DFT results

## CuAlSn2O6 (#146), substitutional Cd on the Al site, 1 in 4
PET-OMAD-S (machine-learned potential) results
substitution energy: 4.5 eV

## cerium arsenide (#225)
DFT-r2SCAN results
density of states within about 0.4 eV of the Fermi level: 0.912 states/eV per atom
spin polarisation near the Fermi level: 77.83 %
largest spin moment on one atom: 0.809 μB
measured: ordered moment 0.85 μB (for Ce, at a low temperature)

## LaSeBr (Pnma)
DFT-PBE results
bulk modulus: 36 GPa

## Hf2Ta2NbC5 (#166)
DFT-r2SCAN results
density of states within about 0.4 eV of the Fermi level: 0.255 states/eV per atom

## LuOs2Si2 (100) surface (#139), 8.2 Å film
DFT-r2SCAN results
theoretical band gap: 0.0 eV

## HgCd3S3Se (#156), neutral Cd vacancy (next to 4 S), 32-atom cell
DFT (LDA) results
remark: doubtful: the moment doesn't fit the electron count, so bands are partly filled on this k-mesh
net spin moment of the cell: 0.560 μB
largest spin moment on one atom: 0.059 μB

## CoCuAl2 (#123)
DFT-PBEsol results
volume: 12 Å³/atom

## SnPt2Se6 (#12), two-dimensional crystal, 2 layers
PBE+D3(BJ) results
ionization potential: 5.1 eV

## Ga4TeSe2S (#156), neutral H interstitial, 32-atom cell, from the pure elements
PBE+D3(BJ) results
formation energy: 1.7 eV

## HfSnGe2O8 (#82)
DFT-PBE results
theoretical band gap: 2.5 eV

## TiGeSi (001) surface (#15), 8.7 Å film
DFT-PBE results
work function: 3.8 eV

## KNiPS4 (#136), neutral Ni vacancy (site 2 of 2), 28-atom cell
DFT-r2SCAN results
mean outward shift of the defect site's first shell of neighbours: 0.227 Å
largest shift of a host atom: 0.230 Å

## ZrSnS2Se2 (P2/m), As substituting for Se, 1 in 8
r²SCAN+D3(BJ) results
lattice constant a: 5.912 Å
lattice constant b: 3.719 Å
lattice constant c: 6.697 Å
mean distance from the doped site to its 3 nearest neighbours: 2.724 Å
change in volume per atom: -0.999 %

## B4C2SeS, two-dimensional crystal
revTPSS results
remark: doubtful
electron affinity: 3.3 eV

## Pb3S2Se (P-3m1), (11-20) surface, 4.2 Å film
DFT-PBEsol results
mean distance to the nearest neighbour: 2.714 Å
distance between the film's outermost nuclei: 2.079 Å
shortest distance between two atoms: 2.692 Å

## Sb3GaSe4Te2 (#8), two-dimensional crystal, 1 layer
r²SCAN+D3(BJ) results
remark: doubtful
ionization potential: 5.0 eV

## alpha-cristobalite GeO2 (P41212), (001) surface, 7.3 Å film
revPBE results
remark: doubtful: it includes the strain energy of another functional's geometry
surface energy: 1.3 J/m2

## SnPbSi2Ge4 (I-4), neutral Pb vacancy, 32-atom cell, from the pure elements
MACE-MPA-0 (machine-learned potential) results
formation energy: 1.3 eV

## Cs4ZnCl6 (#229), substitutional S on the Cl site, 1 in 18
DFT-HSE06 results
theoretical widest gap near the Fermi level: 2.512 eV
theoretical gap between filled and empty levels: 1.846 eV
net spin moment of the cell: 1 μB
largest spin moment on one atom: 0.515 μB

## K5SnAs3 (#14), neutral As vacancy (6-fold site), 36-atom cell
DFT-PBEsol results
net spin moment of the cell: 1.001 μB
largest spin moment on one atom: 0.090 μB

## Al5As2Sb3 (#119), neutral Sb interstitial, 30-atom cell
DFT-r2SCAN results
theoretical gap between filled and empty levels: 0.000 eV

## Sc2Al (#194), substitutional Si on the Al site, 1 in 12
DFT-PBEsol results
substitution energy: -0.7 eV

## ScGe2SbTe5 (#156), substitutional Bi on the Te site (next to 3 Sb), 5% Bi
rev-vdW-DF2 results
theoretical widest gap near the Fermi level: 0.256 eV
theoretical gap between filled and empty levels: 0.000 eV

## Sb4Se3Te3 (#6)
HSE06@PBE results
theoretical band gap: 1.0 eV
measured: Sb2Se1.5Te1.5 (alloy): optical gap 0.09 eV (optical properties)